AlZnRuNi (No. 216) / DFT-r2SCAN / R(450 nm) 50 % / R(550 nm) 52 % / R(633 nm) 52 % / R(650 nm) 52 %
Au₆LaBa₂ (No. 191) / DFT-r2SCAN / average volume per atom 26.7 Å3/atom
In₃Cu₈Zr (No. 156) / DFT-r2SCAN / nearest-neighbour Cu–Cu distance 2.45 Å / NN Zr–Cu separation 2.90 Å / NN Cu–In separation 2.91 Å
Ga₇Cu₂La₃ (No. 166) / DFT-r2SCAN / B0 82 GPa
defect chalcopyrite zinc gallium telluride / r2SCAN+rVV10 / principal EFG component Vzz at the Zn site 0.104 ×10²¹ V/m² / EFG asymmetry parameter η at the Zn site 0.00 / magnitude of the Zn quadrupole coupling constant 0.308 MHz / highest zero-field quadrupole resonance frequency of the Zn nuclei 0.092 MHz / principal EFG component Vzz at the Te site -29.8 ×10²¹ V/m² / EFG asymmetry parameter η at the Te site 0.55
TaRbCl₆ (No. 15) / r2SCAN+rVV10 / electron band mass 3.10 m_e
Sn₄Rh₂Sr (No. 62) / DFT-r2SCAN / Rh 4d orbital occupancy per atom 8.5 / Rh 4d-band center vs. EF (occupied states) -2.43 eV / Sn 5s orbital occupancy per atom 1.5 / Sn 5s-band center vs. EF (occupied states) -7.43 eV / Sn 5p orbital occupancy per atom 2.7 / Sn 5p-band center vs. EF (occupied states) -3.04 eV
MoV₃Zr₂ (No. 166) / DFT-r2SCAN / shear elastic modulus 35.1 GPa / Young's modulus (Y) 97.2 GPa / ν 0.38 / D_calc 7.02 g/cm³ / bulk modulus 140 GPa / universal anisotropy factor AU 0.22
Sn₃Mg₄Ba₂Ge (No. 115) / DFT-r2SCAN / magnitude of the Ge quadrupole coupling constant 80.5 MHz / highest zero-field quadrupole resonance frequency of the Ge nuclei 13.4 MHz
Pu₂CuCsS₄ (No. 63) / DFT-HSE06 / theoretical band gap 1.00 eV
V₂O₅P (No. 141) / r2SCAN+U / magnetic moment on the vanadium atom 1.92 μB; vs lab value: V2O5P (C2/c): ordered moment = 1.2 μB (single crystal, for V, 4 K, single-crystal neutron diffraction)
IrSr₄Ba (No. 15) / DFT-r2SCAN / (ρλ)_max (worst transport axis) 89.0 ×10⁻¹⁶ Ω m² / spin polarisation of the current -7 %
RuNiS₄ (No. 14) / DFT-r2SCAN / elastic modulus c44 86.8 GPa / elastic modulus c55 75.9 GPa / elastic modulus c66 77.0 GPa / elastic modulus c15 -13.1 GPa / elastic modulus c25 0.5 GPa / elastic modulus c35 7.8 GPa
GaGdF₆ (No. 148) / r2SCAN shifted to the HSE06 gap / direct absorption edge (α = 1 μm⁻¹) 9.20 eV / theoretical energy difference ΔE (absorption onset minus band gap) 0.25 eV / direct absorption edge (α = 10 μm⁻¹) 10.29 eV / direct absorption coefficient at 589 nm 0.00 per μm / photovoltaic efficiency limit of a 0.5 μm film from direct optical transitions 0.0 %
VF4 (Pnnm) / DFT-HSE06 / maximum absolute site-projected moment within V spheres 0.73 μB
Nb14RhSn (Cmmm) / DFT-r2SCAN / (ρλ)_max (worst transport axis) 17.5 ×10⁻¹⁶ Ω m²